Task: estimate the HSE06+D3(BJ) result for HfPtSe$_2$Te$_2$ (Cm, No. 8).
Answer: cell volume per atom 24 Å3/atom

Task: estimate the rev-vdW-DF2 result for PtAgCu2 (I4/mmm).
Answer: cell volume per atom 14 Å3/atom

Task: estimate the EAM (force field) result for Ta$_4$CuNi$_2$ (Cmmm, No. 65).
Answer: cell volume per atom 15 Å3/atom

Q: What does GGA-PBEsol give for Ag$_2$ZnSnS$_2$Se$_2$ (Fmm2, No. 42)?
A: The cell volume per atom is 24 Å3/atom.

Q: What does r²SCAN+rVV10 give for TiS$_2$ (P4$_2$/mnm, No. 136)?
A: The cell volume per atom is 19 Å3/atom.
Experimentally, TiS2 (C2/m) has a volume of 39.12 Å³/atom (diffraction).

Task: estimate the GGA-PBEsol result for CsRbCa$_2$P$_2$ (P4mm, No. 99).
Answer: cell volume per atom 33 Å3/atom

Q: What does PET-OMat-S (machine-learned potential) give for AuSn2Sb (R-3m)?
A: The cell volume per atom is 27 Å3/atom.

Task: estimate the GGA-PBEsol result for ScLa2Zn3 (P4/mmm).
Answer: cell volume per atom 22 Å3/atom

Q: What does SevenNet-0 (machine-learned potential) give for Li$_2$SiTeO$_6$ (R3, No. 146)?
A: The cell volume per atom is 10 Å3/atom.

Task: estimate the GGA-PBEsol result for Ta$_2$NbAu (P4/mmm, No. 123).
Answer: cell volume per atom 17 Å3/atom

Q: What does PET-OMat-S (machine-learned potential) give for CaZrBi$_2$ (R$\bar{3}$m, No. 166) (uniaxial [1$\bar{1}$00] strain of -2.4%)?
A: The cell volume per atom is 30 Å3/atom.

Task: estimate the rigid-ion Morse (force field) result for SiO$_2$ (P1, No. 1).
Answer: cell volume per atom 18 Å3/atom
In the lab, it shows a volume of 14.74 Å³/atom (diffraction).

Q: What does r2SCAN meta-GGA give for rhombohedral perovskite LaGaO$_3$?
A: The cell volume per atom is 12 Å3/atom.
In the lab, LaGaO3 (R-3c) shows a volume of 11.91 Å³/atom (diffraction).

Q: What does HSE06 hybrid DFT give for MoN (R3m, No. 160)?
A: The cell volume per atom is 10 Å3/atom.
Experimentally, MoN (P63mc) has a volume of 10.01 Å³/atom (diffraction).

Task: estimate the Stillinger-Weber (force field) result for Cd$_4$Hg$_2$Se$_2$TeS$_3$ (C2, No. 5).
Answer: cell volume per atom 27 Å3/atom

Q: What does PET-OMAD-S (machine-learned potential) give for Cs$_4$BiSb$_3$N$_4$ (Cm, No. 8)?
A: The cell volume per atom is 38 Å3/atom.